DFT results

formula; space group; system; functional; remark; result; lab value
CaIn2Si2; No. 99; +3% biaxial strain in the (001) plane; PBE+D3; -; mean atomic volume 28.7 Å^3/atom; -
L12 LuAl3; -; +1% biaxial strain in the (001) plane; WC; doubtful; ⟨v_F⟩ 7.062 10⁵ m/s; -
Pt3CoGeSi3; Pm; at 16 GPa; PBE; -; "a 5.385 angstrom; b-axis length 3.466 angstrom; length of lattice vector c 5.870 angstrom; calculated density 12.14 g/cm3; average nearest-neighbour interatomic distance 2.336 angstrom; average Co-site bond length (10 nearest neighbors) 2.520 angstrom"; -
GaAlO3; No. 161; -; PBEsol; -; relative energy E_rel (reference: R3 structure) -5.08 meV atom⁻¹; -
rutile iron(II) fluoride; No. 136; -; PBE; -; mean atomic volume 12.5 Å^3/atom; volume = 12.16 Å³/atom (diffraction)
ScTeCl; -; sheet, +3.6% uniaxial strain in its plane, at right angles to a shortest lattice vector; LDA; -; in-plane transverse strain -1.231 %; -
Ni4SiGeO8; No. 216; -; LDA; -; max. atomic spin moment m_s 1.518 μ_B; -
Mg2SnSiSb4; No. 82; -; rev-vdW-DF2; -; E_form -0.07 eV per atom; -
PbS2O5; No. 14; -; HSE06; -; calculated energy band gap 5.11 eV; -
Ag6SiMoO8; R3; +1.5% biaxial strain in the (10-10) plane; PET-OMat-S (machine-learned potential); -; "strain energy E_s 1.255 meV atom⁻¹; average in-plane normal stress (+ tensile, − compressive) 0.805 GPa"; -
CoNiTi2O6; No. 146; +1% uniaxial strain along [0001]; PBEsol; -; "a 4.997 angstrom; length of lattice vector c 13.78 angstrom; calculated density 5.170 g/cm3; average nearest-neighbour interatomic distance 1.905 angstrom; distance from titanium to the closest atom in its first coordination shell 1.874 angstrom; maximum distance from Ti to its first-shell neighbors 2.098 angstrom"; -
Fe2RuNi; P2/m; -; SCAN; doubtful: it includes the strain energy of another functional's geometry; E_form 0.10 eV per atom; -